First-principles data

## monoclinic MoSe4W (C2/m, No. 12), ultrathin sheet, 1 layer thick
PBE0@PBE results
calculated Eg: 2.7 eV
measured: Mo0.5W0.5Se2 (monolayer, P63/mmc): optical gap 1.57 eV (monolayer, 300 K, photoluminescence)